A-type La₂O₃, biaxial ε∥ = +1.5%, (0001) plane
functional: revPBE
remark: without LO-TO splitting
top zone-centre optical mode: 418 cm-1
experiment: unstrained La2O3 (P-3m1): highest zone-centre phonon 408 cm⁻¹ (single crystal, Raman spectroscopy)

LuNiP in F-43m, No. 216
functional: DFT (PBE)
remark: without LO-TO splitting
top zone-centre optical mode: 235 cm-1

fluorite-type CoSi₂, at p = 5 GPa
functional: PET-OMat-S (machine-learned potential)
remark: without LO-TO splitting
top zone-centre optical mode: 355 cm-1

GaS, sheet, +4.8% in-plane biaxial strain
functional: PET-OMat-S (machine-learned potential)
remark: without LO-TO splitting
top zone-centre optical mode: 313 cm-1

Na₄LiF₅ in I4/mmm, No. 139
functional: DFT (PBE)
remark: without LO-TO splitting
top zone-centre optical mode: 461 cm-1

Heusler Co2MnGa in Fm-3m
functional: DFT (PBEsol)
remark: without LO-TO splitting
top zone-centre optical mode: 270 cm-1
experiment: Co2MnGa (Fm-3m): highest zone-centre phonon 260 cm⁻¹ (film, room-temperature infrared reflectance and transmittance)

Ga₃PAs₂ in P3m1, No. 156, biaxial ε∥ = +1.5%, (0001) plane
functional: SevenNet-0 (machine-learned potential)
remark: without LO-TO splitting
top zone-centre optical mode: 337 cm-1

InSb-I, biaxial ε∥ = -1.5%, (001) plane
functional: r2SCAN meta-GGA
remark: without LO-TO splitting
top zone-centre optical mode: 179 cm-1
experiment: unstrained InSb (zincblende, F-43m): highest zone-centre phonon 179.6 cm⁻¹ (300 K, polarized micro-Raman)

AgBiO₂ in R-3m, No. 166
functional: r2SCAN meta-GGA
remark: without LO-TO splitting
top zone-centre optical mode: 554 cm-1

InBSb₂ in P3m1, No. 156
functional: PET-OMat-S (machine-learned potential)
remark: without LO-TO splitting
top zone-centre optical mode: 486 cm-1

Na2MgHg in P63/mmc
functional: RPBE
remark: without LO-TO splitting
top zone-centre optical mode: 175 cm-1

2H-CuInO₂ in P6₃/mmc, No. 194
functional: vdW-DF-cx
remark: without LO-TO splitting
top zone-centre optical mode: 694 cm-1
experiment: CuInO2 (3-layer polytype, R-3m): highest zone-centre phonon 678 cm⁻¹ (powder, Raman)

YAP (YAlO₃)
functional: DFT (PBEsol)
remark: without LO-TO splitting
top zone-centre optical mode: 716 cm-1

RuCuAl in F-43m, +3% biaxial strain in the (111) plane
functional: DFT (PBE)
remark: without LO-TO splitting
top zone-centre optical mode: 271 cm-1

wurtzite InN in P63mc, +3% uniaxial strain along [0001], other dimensions held
functional: vdW-DF-cx
remark: without LO-TO splitting
top zone-centre optical mode: 521 cm-1
experiment: InN (F-43m): highest zone-centre phonon 457 cm⁻¹ (film, Raman scattering)

Hg₄SeTe₃ in P3m1, No. 156
functional: SevenNet-l3i5 (machine-learned potential)
remark: without LO-TO splitting
top zone-centre optical mode: 147 cm-1

Zn₂AgBiO₄ in Pmc2₁, No. 26
functional: MACE-MPA-0 (machine-learned potential)
remark: without LO-TO splitting
top zone-centre optical mode: 516 cm-1

CaCdBr4 in P2/m
functional: PBE+D3(BJ)
remark: without LO-TO splitting
top zone-centre optical mode: 224 cm-1

TiMo2NbO8 in Immm
functional: CHGNet 0.3.0 (machine-learned potential)
remark: doubtful: it relaxed to a cell whose proportions differ from the given one's by over 8%; without LO-TO splitting
top zone-centre optical mode: 563 cm-1

HfTi₇Si₈ in Pm, No. 6
functional: PET-MAD-S 1.6 (machine-learned potential)
remark: without LO-TO splitting
top zone-centre optical mode: 445 cm-1

beta-Si₃N₄, under uniaxial strain of +1.2% in the [1-100] direction
functional: DFT (PBE)
remark: without LO-TO splitting
top zone-centre optical mode: 1022 cm-1
experiment: unstrained Si3N4 (beta, P63/m): highest zone-centre phonon 1045 cm⁻¹ (ceramic, 300 K, micro-Raman)

BaBrI in F-43m, at 4 GPa
functional: r2SCAN meta-GGA
remark: without LO-TO splitting
top zone-centre optical mode: 118 cm-1

In₂GaP₃ in Imm2, No. 44, applied [010]–[001] shear of +6.75%
functional: DFT-LDA
remark: without LO-TO splitting
top zone-centre optical mode: 375 cm-1

B1 NaI
functional: DFT-LDA
remark: without LO-TO splitting
top zone-centre optical mode: 132 cm-1
experiment: NaI (Fm-3m): highest zone-centre phonon 115 cm⁻¹ (film, far-infrared transmission)

3R-MoSe₂, biaxial ε∥ = -1.5%, (0001) plane
functional: rev-vdW-DF2
remark: without LO-TO splitting
top zone-centre optical mode: 342 cm-1
experiment: MoSe2 (bilayer, P63/mmc): highest zone-centre phonon 354 cm⁻¹ (few layers, 2 layers, 4 K, near-resonant Raman)

In3GaP4 in Amm2
functional: r2SCAN meta-GGA
remark: without LO-TO splitting
top zone-centre optical mode: 345 cm-1

Hg₅Zn₃SSe₇ in R3m, No. 160
functional: Stillinger-Weber (force field)
remark: without LO-TO splitting
top zone-centre optical mode: 342 cm-1

β-GaN, at p = 4.5 GPa
functional: DFT-LDA
remark: without LO-TO splitting
top zone-centre optical mode: 571 cm-1
experiment: GaN (F-43m) at ambient pressure: highest zone-centre phonon 552 cm⁻¹

MgCdSe2 in R3m
functional: DFT (PBEsol)
remark: without LO-TO splitting
top zone-centre optical mode: 278 cm-1

VC in Fm-3m, No. 225, cell parameters taken from TaC
functional: PET-OMat-S (machine-learned potential)
remark: without LO-TO splitting
top zone-centre optical mode: 310 cm-1

Mo₂Te₃S, sheet, +4.8% in-plane biaxial strain
functional: SevenNet-0 (machine-learned potential)
remark: without LO-TO splitting
top zone-centre optical mode: 301 cm-1

SiC in P63/mmc, -2% uniaxial strain along [11-20]
functional: non-SCC DFTB (tight binding)
remark: without LO-TO splitting
top zone-centre optical mode: 945 cm-1
experiment: unstrained SiC (3C (zinc blende), F-43m): highest zone-centre phonon 797.5 cm⁻¹ (292 K, FTIR reflectance)